DSH run on CsZnGaF6 in P312 finished: computed lowest direct bandgap = 11.98 eV
r²SCAN run on hcp Sc in P63/mmc finished: phonon-limited basal-plane resistivity at 300 K = 85.30 μΩ·cm, phonon-limited electrical resistivity ρc at 300 K = 34.21 μΩ·cm, total EPC strength λ = 0.629, electronic mean free path ℓ at 300 K = 1.868 nm; vs measured: resistivity 70.9 μΩ cm (in the basal plane, 295 K, handbook value), resistivity 30 μΩ cm (hcp, along c, 298 K)
DFT-LDA run on CaMg2Te3 in Cmcm finished: computed energy band gap = 1.34 eV
GAM run on α-germanium nitride finished: computed energy band gap = 2.45 eV